DFT results

GW (G₀W₀@PBE) run on lithium bismuthide (P63/mmc), +2.4% uniaxial strain along [11-20], other dimensions held finished: calculated band gap = 0.80 eV; vs observed: unstrained Li3Bi (Fm-3m): band gap = 0.7 eV (thermal gap)
DFT (PBEsol) run on Cu2YGaS4 (I-4), on the lattice of Cu2InGaS4 finished: calculated smallest direct gap = 1.373 eV
PBE+D3(BJ) run on NaLiCu2O4 (P-1) (remark: doubtful) finished: hole mass (harmonic mean over directions) = 2.966 m_e
HSE06@PBE run on Hf2PtS5Se, sheet, +1% uniaxial strain in its plane, at right angles to a shortest lattice vector (remark: doubtful) finished: electron affinity = 4.63 eV
DFT (PBEsol) run on rock-salt tantalum carbide (Fm-3m) (remark: without LO-TO splitting) finished: highest zone-center phonon = 566 cm⁻¹
DFT-LDA run on α-nickel(II) sulfide (remark: without LO-TO splitting) finished: highest zone-center phonon = 310 cm⁻¹; vs observed: NiS (R3m): highest zone-centre phonon = 370 cm⁻¹ (Raman)
DFT (PBEsol) run on Rb2NbPAs (Immm) finished: volume = 31.1 Å³ per atom
DFT (PBEsol) run on Ru5Ni3 (Pmm2), -2.4% biaxial strain in the (001) plane finished: longest distance from Ni to its first shell of neighbours = 2.679 Å, strain normal to the (001) plane = 2.220 %
r2SCAN meta-GGA run on NbWC (P3m1) finished: density of states within about 0.2 eV of the Fermi level = 0.344 states/eV per atom, mean Fermi velocity = 6.646 10⁵ m/s
DFT (PBE) run on cubic diamond (carbon) finished: calculated smallest direct gap = 5.587 eV; vs observed: smallest direct gap = 7.3 eV (diamond, Γ25'v to Γ15c)
DFT (PBE) run on CoAg3Cu2 (P4mm), at 1.5 GPa finished: magnetic moment = 0.26 μB per atom
DFT (PBEsol) run on FeCoB2 (I-4m2), -1% uniaxial strain along [100] finished: lattice constant c = 14.61 Å, density = 7.374 g/cm³, mean distance to the nearest neighbour = 1.941 Å, shortest distance from B to its first shell of neighbours = 1.790 Å, longest distance from B to its first shell of neighbours = 1.802 Å, mean transverse strain = 0.318 %